Simulation summary

## Mg₄As₂O₉ (P3̄c1, no. 165), P3̄c1-ordered, unlike-pair fraction 50%
GGA-PBE results
lattice constant a: 5.068 Å
lattice constant c: 13.71 Å
density: 4.258 g/cm³
mean distance to the nearest neighbour: 1.902 Å

## Nb₂O₅ (Pmm2, no. 25)
GGA-PBEsol results
lattice constant a: 3.810 Å
lattice constant b: 7.319 Å
lattice constant c: 6.189 Å
density: 5.115 g/cm³
mean distance to the nearest neighbour: 1.918 Å
experiment: Nb2O5 (phase not stated): density 4.55 g/cm³

## naquite (FeSi), at a pressure of 8 GPa
LDA results
remark: doubtful: the gap is so narrow that the bands may be crossed or inverted
computed band gap: 0.1 eV
experiment: FeSi (B20 cubic chiral, P213) at ambient pressure: band gap 0.06 eV (single crystal, electrical resistivity)

## SnGeSb₄Te₈, sheet, uniaxial strain ε_xx = +1%, x ∥ shortest lattice vector
GGA-PBE results
lattice constant a: 4.365 Å
lattice constant b: 7.492 Å
mean distance to the nearest neighbour: 3.023 Å
height between the outermost atoms: 10.98 Å
shortest distance from Sb to its first shell of neighbours: 2.984 Å
longest distance from Sb to its first shell of neighbours: 3.257 Å

## Li₂MnTi₃O₈ (R3̄m, no. 166)
PBE+U results
energy of formation: -3.1 eV/atom

## Co5Pd3 (C2/m), -4.5% uniaxial strain along [010]
MEAM (force field) results
volume: 12 Å³/atom

## Ti₂CS₂ (I4/mmm, no. 139)
LDA results
remark: doubtful
density of states within about 0.2 eV of the Fermi level: 0.276 states/eV per atom

## In₃PAs₂ (P3m1, no. 156), -1% uniaxial deformation along [0001]
GGA-PBE results
volume: 28 Å³/atom

## C49 TiSi₂
PET-OMat-S (machine-learned potential) results
volume: 14 Å³/atom
experiment: TiSi2 (Fddd): volume 14.14 Å³/atom (diffraction)

## RbLiTe2 (P63/mmc), at 1.5 GPa
optB88-vdW results
volume: 35 Å³/atom

## TaFeP (Pnma, no. 62)
GGA-PBE results
net moment: 0.0 μB/atom

## ScVTe4 (P-6m2)
vdW-DF-cx results
remark: doubtful: it includes the strain energy of another functional's geometry
energy of formation: -0.5 eV/atom

## TaTiSi₂ (Cmmm, no. 65), biaxial ε_∥ = -1%, (001) plane
r²SCAN results
computed band gap: 0.0 eV

## MoSe2, sheet, +0.5% uniaxial strain in its plane, at right angles to a shortest lattice vector
HSE results
ionization energy: 5.7 eV

## rutile SnO₂ (P4₂/mnm, no. 136), biaxial ε_∥ = +2%, (001) plane
LDA (VWN) results
computed band gap: 0.4 eV
experiment: unstrained SnO2 (rutile, P42/mnm): band gap 3.8 eV (powder, UV-vis-NIR diffuse reflectance)

## Eu3FeO (Pm-3m)
WC results
largest spin moment on one atom: 7.294 μB

## cubic LaAlO3 (Pm-3m), +2% biaxial strain in the (111) plane, other dimensions held
r²SCAN results
lowest optical phonon at the zone centre (negative if imaginary): 117.6 cm⁻¹

## inverse spinel Mg₂SnO₄ (Imma, no. 74)
GGA-PBE results
remark: doubtful
hole mass (harmonic mean over directions): 2.160 m_e

## VSn₃S₇Se (P3m1, no. 156)
rev-vdW-DF2 results
density of states within about 0.4 eV of the Fermi level: 0.305 states/eV per atom
spin polarisation near the Fermi level: 68.67 %
largest spin moment on one atom: 1.235 μB

## GeBi4Te7 (P-3m1), +3% biaxial strain in the (0001) plane
HSE06@PBE results
remark: doubtful: the step to a band edge, which was taken from another method's bands, may not hold here
computed band gap: 0.5 eV
experiment: unstrained GeBi4Te7 (P-3m1): band gap 0.21 eV (electrical resistivity)

## TlInTe₃ (R3m, no. 160)
PBE+D3(BJ) results
density of states within about 0.2 eV of the Fermi level: 0.493 states/eV per atom

## cubic BaTiO3 (Pm-3m), +3% biaxial strain in the (001) plane
GGA-PBEsol results
computed smallest direct gap: 1.709 eV
experiment: unstrained BaTiO3 (Pm-3m): band gap 3.41 eV (thermal gap from high-temperature equilibrium conductivity (above 600 C), conductivity minimum vs PO2)

## HfGeSi₄N₈ (R3m, no. 160)
PET-MAD-S 1.6 (machine-learned potential) results
energy of formation: -0.9 eV/atom

## Sc4In3N7 (C2/m)
PET-OMat-S (machine-learned potential) results
shear modulus (Hill average): 109.8 GPa
Young's modulus (Hill average): 273.6 GPa
Poisson's ratio (Hill average): 0.245
longitudinal speed of sound in a polycrystal: 7.327 km/s
transverse speed of sound in a polycrystal: 4.257 km/s
elastic Debye temperature: 611.2 K